Calculated properties

When CdMgSe2 in P3m1 (+3.6% shear strain between [11-20] and [1-100]) is calculated with LDA, the computed band gap is 0.93 eV.
When Ti2TaSe6 in C2/m, monoclinic is calculated with r2SCAN+D3(BJ), the average Ti-site bond length (6 nearest neighbors) is 2.554 Å.
We ran r2SCAN on Fe4MnTi in F-43m, cubic (+2.25% [001]/[110] shear strain) (remark: doubtful) and found that its net magnetization is 1.90 μ_B/atom.
We ran PBEsol on V2RbCsN4 in F-43m, cubic and found that its cell volume per atom is 17.6 Å³ per atom.
When Cu2CdSiSe3Te in Cm is calculated with r2SCAN, the cell volume per atom is 23.8 Å³ per atom.
We ran LDA on YLa2O2 in I4/mmm, tetragonal and found that its cell volume per atom is 26.8 Å³ per atom.
We ran r2SCAN on MgZn3STe3 in Amm2 (-1% uniaxial strain along [100]) and found that its electron effective mass is 0.15 m_0.
We ran PBEsol on MgZr2Pt9 in P4/mmm (+2% biaxial strain in the (110) plane) and found that its density of states within about 0.4 eV of the Fermi energy is 0.545 states/eV per atom, its strain energy E_s is 15.87 meV per atom and its mean in-plane normal stress in the tension-positive convention is 7.927 GPa.
We ran MACE-MPA-0 (machine-learned potential) on SnPt4U in F-43m, cubic and found that its lowest optical phonon frequency at Γ (imaginary shown as negative) is -38.96 cm^-1.
When PbBr2 in R-3m, rhombohedral is calculated with rev-vdW-DF2, the computed band gap is 2.41 eV. As measured, PbBr2 (Pnma) has a band gap of 4.1 eV (8 K, two-photon excitation spectroscopy).
When MoMn5Si2 in P-4m2, tetragonal is calculated with PET-OMat-S (machine-learned potential), the G_Hill is 113.7 GPa, the E_Hill is 289.0 GPa, the C11 is 365.4 GPa, the C12 is 130.3 GPa, the C13 is 138.3 GPa and the C33 is 346.3 GPa.
When Ni6Ge2Si in P-62m is calculated with PBEsol, the K_0 is 190 GPa.
We ran GFN1-xTB (tight binding) on 21R-SiC (+6.75% [1-100]/[0001] shear strain) (remark: doubtful) and found that its electron effective mass is 0.65 m_0. As measured, unstrained SiC (α, P63mc) has an electron mass of 0.6 m_e (averaged effective mass).
We ran r2SCAN on ScIrRh2 in P4/mmm and found that its density of states within about 0.2 eV of the Fermi energy is 0.880 states/eV per atom and its mean magnitude of the group velocity on the Fermi surface is 4.229 10⁵ m/s.
We ran r2SCAN on In3AlMo2Sc in Cmmm, orthorhombic (Cmmm ordering, 50% unlike pairs) and found that its cell volume per atom is 19.1 Å³ per atom.
We ran PBEsol on LiRbCsSb in P21/m, monoclinic and found that its electron effective mass is 0.17 m_0.
We ran rVV10 on C2Cl4N3P in Cmcm, orthorhombic (remark: doubtful) and found that its electron effective mass is 3.61 m_0.
We ran EAM (force field) on AlPt2Ti in Fm-3m, cubic and found that its cell volume per atom is 16.3 Å³ per atom.
We ran r2SCAN on Si4GeSn3 in P3m1 (+1.6% biaxial strain in the (0001) plane) and found that its cell volume per atom is 26.3 Å³ per atom.
We ran PBEsol on LiGaTe2 in I4/mcm and found that its cell volume per atom is 25.5 Å³ per atom.
When RhIrMoTa in Pmmm, orthorhombic is calculated with HSE06, the cell volume per atom is 15.0 Å³ per atom.
When D019 MoCo3 in P63/mmc (-2% uniaxial strain along [1-100]) is calculated with PBEsol, the ⟨ε_⊥⟩ is 0.554 %.
When Sn3Zn6In2Sr4Ge5 in Fmm2, orthorhombic is calculated with PET-OMat-S (machine-learned potential), the cell volume per atom is 24.0 Å³ per atom.
We ran PBEsol on Cu4PdU in F-43m, cubic and found that its cell volume per atom is 13.9 Å³ per atom.